DFT results

When Nb6PdPt (Pm-3) is calculated with DFT-r2SCAN, the ΔH_f is -0.31 eV per atom.
We ran HSE06 with spin-orbit coupling on Ca2Ge7O16 (P-4b2) and found that its calculated bandgap energy is 5.05 eV. When it is measured, the optical gap is 5.5 eV (powder, diffuse reflectance).
When hafnium nitride (Hf11N12) (P-1) is calculated with DFT-r2SCAN, the net spin moment is 0.00 μB per atom.
We ran DFT-HSE06 on sodium tin fluoride (Na3SnF7) (Cm) and found that its calculated minimum direct energy gap is 6.95 eV.
We ran DFT-r2SCAN on the (121) surface plane of γ′-Cu3Al and found that its specific surface energy is 1.62 J m-2.
We ran DFT-r2SCAN on hafnium zirconium nitride (Hf2ZrN4) (Cmcm) and found that its ΔH_f is -1.87 eV per atom.
We ran r2SCAN+rVV10 on RbBaPS4 (Pnma) and found that its atomic volume is 27.5 Å³/atom.
When the (113) surface of VNi6Ge (P4/mmm) is calculated with DFT-r2SCAN, the work function is 4.87 eV.
We ran DFT-PBEsol on intermetallic NdAuIn (P-62m) and found that its atomic volume is 23.6 Å³/atom. In the lab, NdAuIn (P-62m) shows a volume of 23.64 Å³/atom (diffraction).
We ran DFT-r2SCAN on the (001) surface plane of MnFe4B2P (I4/mcm) and found that its adsorption energy E_ads of F at the r2SCAN level is -0.644 eV.
When intermetallic Sr2Cd6Sn3 (P-62m) is calculated with r2SCAN+rVV10, the crystallographic density D_x is 6.78 g/cc, the formation energy with respect to competing phases is 8 meV per atom, the cohesive energy (E_coh) is 2.38 eV per atom and the DOS at E_F is 0.23 per eV per atom.
We ran r2SCAN+rVV10 on intermetallic YZn2 (Fd-3m) and found that its net spin moment is 0.00 μB per atom.
We ran DFT-r2SCAN on zirconium aluminum carbide (ZrAl8C7) (R-3m) and found that its ΔH_f is -0.32 eV per atom.
We ran DFT-r2SCAN on Al3O3N (R-3m) and found that its atomic volume is 9.1 Å³/atom.
When palladium indium selenide (Pd5InSe2) (I4/mmm) is calculated with DFT-r2SCAN, the atomic volume is 18.9 Å³/atom.
We ran RPBE on the (114) surface plane of platinum copper germanide (Pt4Cu3Ge) (I4/mmm) and found that its RPBE E_ads(H2O, molecular) is -0.13 eV.